Benchmark for K2NiF4 (I4/mmm)

Néel temperature. Calculations give 121 K with r²SCAN linear response, Monte Carlo, 79 K with r²SCAN+U fit to orders, Monte Carlo and 78 K with r²SCAN+U. Measurements give 96 K (roughly) and 97.23 K (neutron scattering).

Lattice constant c. Calculations give 13.23 Å with PBE and 12.95 Å with PBEsol. In the lab it is 13.064 Å (powder, 298 K, X-ray diffraction), 13.076 Å (diffraction), 13.087 Å (298 K, powder X-ray diffraction) and 13.088 Å (K2NiF4 type).

Lattice constant a. Calculations give 4.065 Å with PBE and 3.983 Å with PBEsol. Experiment gives 4.006 Å (K2NiF4 type, 298 K), 4.012 Å (K2NiF4 type) and 4.008 Å (powder, 298 K, X-ray diffraction).

Volume. Calculations give 15.25 Å³/atom with HSE06, 13.74 Å³/atom with LDA, 14.98 Å³/atom with r²SCAN+U, 15.62 Å³/atom with PBE, 14.7 Å³/atom with PBEsol, 15.56 Å³/atom with PBE+U, 15.83 Å³/atom with MACE-MPA-0 (machine-learned potential), 15.8 Å³/atom with SevenNet-0 (machine-learned potential), 14.65 Å³/atom with r²SCAN+rVV10, 15.65 Å³/atom with PET-OMat-S (machine-learned potential), 15.74 Å³/atom with SevenNet-l3i5 (machine-learned potential) and 14.88 Å³/atom with r2SCAN. In the lab it is 14.99 Å³/atom (diffraction) and 15.06 Å³/atom (diffraction).

Bulk modulus. Calculations give 55 GPa with r²SCAN+U and 59 GPa with r²SCAN+rVV10. In the lab it is 56.3 GPa (powder, 298 K, high-pressure XRD).